DFT results

Compound & Symmetry & Case & expt. & Method & Result \\
\hline
β-cobalt aluminide & - & pressure: 6 GPa & - & PBE & DOS within ~0.2 eV of E$_F$ 0.401 states/eV per atom; average band velocity magnitude at E$_F$ 2.946 10⁵ m/s; isotropically averaged Drude plasma energy 4.023 eV; ρ$_{0λ}$ averaged over transport directions 17.05 10⁻¹⁶ Ω m² \\
Nd$_2$NiO$_4$ & I4/mmm & biaxial ε$_∥$ = -1%, (110) plane & Nd2NiO4 (P42/ncm): ordered moment 3.2 μB (for Nd, at 1.5 K, by neutron diffraction, on a polycrystal) & PBEsol & DOS within ~0.2 eV of E$_F$ 1.843 states/eV per atom; DOS spin polarization near E$_F$ 91.37 %; largest single-site spin moment (m$_{max}$) 2.665 μB; E$_{strain}$ 2.856 meV atom⁻¹; mean in-plane stress σ$_∥$ (positive = tensile) -3.342 GPa \\
Li$_3$SbNi$_2$O$_6$ & C2/c & - & - & PBE & formation enthalpy -1.41 eV/atom \\
matlockite (PbFCl) & P4/nmm & - & optical gap 4.59 eV (single crystal, transmission edge) & HSE06@PBE & calculated band gap 4.45 eV \\
Ta3Sn & Pm-3n & +1.2% biaxial strain in the (001) plane & - & MACE-MPA-0 (machine-learned potential) & E$_{strain}$ 5.212 meV atom⁻¹; mean in-plane stress σ$_∥$ (positive = tensile) 3.684 GPa \\
In2AlN3 & Cmc21 & - & - & revPBE+D3(BJ) & electron effective mass m* 0.14 mₑ \\
BaSrHf2O6 & Fm-3m & +1.6% biaxial strain in the (110) plane & - & PBE0@PBE & calculated band gap 5.97 eV \\
Zr$_2$IrAuSn$_2$ & R3m & - & - & PBEsol & calculated band gap 1.16 eV \\
ordered In$_{0.375}$Ga$_{0.375}$Al$_{0.25}$As & P3m1 & - & - & PBE & formation enthalpy -0.31 eV/atom \\
1T-tin diselenide & P$\bar{3}$m1 & - & - & rev-vdW-DF2 & compression modulus 32 GPa \\
Ba$_2$OS & R$\bar{3}$m & - & - & PBEsol & electron effective mass m* 0.46 mₑ \\
NaGeI$_3$ & R3m & - & - & r2SCAN & formation enthalpy -0.81 eV/atom \\
SnZnO$_2$ & P4mm & pressure: 2 GPa & - & PBE+D3(BJ) & unit-cell edge length a 3.850 Å; unit-cell edge length c 4.184 Å; density 5.785 g/cm³; mean NN distance 2.063 Å; minimum first-shell distance around Sn 2.217 Å; maximum first-shell bond length around tin 2.217 Å \\
Li2CuSb & F-43m & +2% biaxial strain in the (001) plane, other dimensions held & - & revPBE & calculated min. direct gap 0.511 eV \\
LaB$_2$ & P6/mmm & - & - & PBEsol & calculated band gap 0.00 eV \\
Fe$_3$Co$_4$Pt & Cmmm & - & - & AM05 & DOS within ~0.2 eV of E$_F$ 0.683 states/eV per atom; DOS spin polarization near E$_F$ -49.60 %; largest single-site spin moment (m$_{max}$) 2.738 μB \\
ScNbSi$_2$ & Pmc2$_1$ & biaxial ε$_∥$ = -1%, (001) plane & - & PBE & maximum first-shell bond length around silicon 2.851 Å; perpendicular strain ε$_⊥$ along the (001) normal 0.899 % \\
W2CTa & R-3m & - & - & PET-OMAD-S (machine-learned potential) & elastic stiffness constant C$_{11}$ 358.7 GPa; elastic stiffness constant C$_{12}$ 197.4 GPa; elastic stiffness constant C$_{13}$ 227.9 GPa; elastic stiffness constant C$_{33}$ 358.8 GPa; elastic stiffness constant C$_{44}$ -6.61 GPa \\
2H-copper gallium oxide & - & biaxial ε$_∥$ = +1.6%, (0001) plane & - & MACE-MPA-0+D3(BJ) (machine-learned potential) & lowest Γ-point phonon frequency excluding acoustic modes (imaginary reported as negative) 42.93 1/cm \\
HfSn$_3$S$_8$ & I$\bar{4}$2m & - & - & r2SCAN & formation enthalpy -0.61 eV/atom \\
GePb$_5$C$_5$Sn & Cm & biaxial ε$_∥$ = +1%, (001) plane & - & PBE+D3 & V/N 21.0 Å³ per atom \\
Cu$_4$SiCO$_6$ & C2 & - & - & HSE03 & calculated min. direct gap 2.761 eV \\
Na$_3$AuI$_4$ & R$\bar{3}$m & - & - & PBE & density 4.864 g/cm³; mean NN distance 3.184 Å; unit-cell edge length a 4.553 Å; unit-cell edge length c 44.14 Å; average distance from the Au site to its 6 nearest neighbors 3.084 Å \\
Ge2CO6 & C2 & - & - & LDA & directionally averaged hole effective mass (harmonic mean) 3.901 mₑ \\
Ti3Ta2Al11 & P4mm & - & - & EAM (force field) & V/N 16.9 Å³ per atom \\
cupric oxide & P6$_3$mc & - & - & PBEsol & DOS within ~0.2 eV of E$_F$ 1.107 states/eV per atom; average band velocity magnitude at E$_F$ 2.412 10⁵ m/s \\
YNbCoAu & Amm2 & - & - & LDA & DOS within ~0.2 eV of E$_F$ 0.535 states/eV per atom; average band velocity magnitude at E$_F$ 3.425 10⁵ m/s \\
MnHg$_2$Sn$_2$ & Fmmm & - & - & PBEsol & calculated band gap 0.00 eV \\
AlGaB2N4 & P-42m & - & - & LDA & V/N 8.0 Å³ per atom \\
alpha-tin monoxide & - & biaxial ε$_∥$ = -1%, (001) plane & unstrained SnO (P4/nmm): volume 17.46 Å³/atom (diffraction) & rVV10 & V/N 18.5 Å³ per atom \\
Cu$_2$CdPbSe$_4$ & P4mm & - & - & LDA & calculated band gap 0.00 eV \\
Pd$_3$Ag$_3$Sn$_2$ & Pmm2 & - & - & SCAN & calculated band gap 0.00 eV \\